First-principles data

MoZrN2 (space group No. 187), (10-10) plane strained biaxially by -1%; r²SCAN; V/N: 10.9 A^3/atom
WC-type NbN (space group P-6m2), +1.5% biaxial strain in the (11-20) plane; GGA-PBE; softest optical mode frequency at q = 0 (negative if unstable): 482.8 cm-1
ordered Mg0.75Zn0.25S (space group No. 166), 6 GPa; PET-OMat-S (machine-learned potential); V/N: 16.4 A^3/atom
Ge7Sn (space group P3m1); SevenNet-0 (machine-learned potential) (remark: without LO-TO splitting); highest optical phonon frequency at Γ: 202 cm-1; vs measured: Ge0.875Sn0.125 (alloy, diamond cubic, biaxially strained, Fd-3m): highest zone-centre phonon 291.1 cm⁻¹ (film, 300 K, Raman spectroscopy)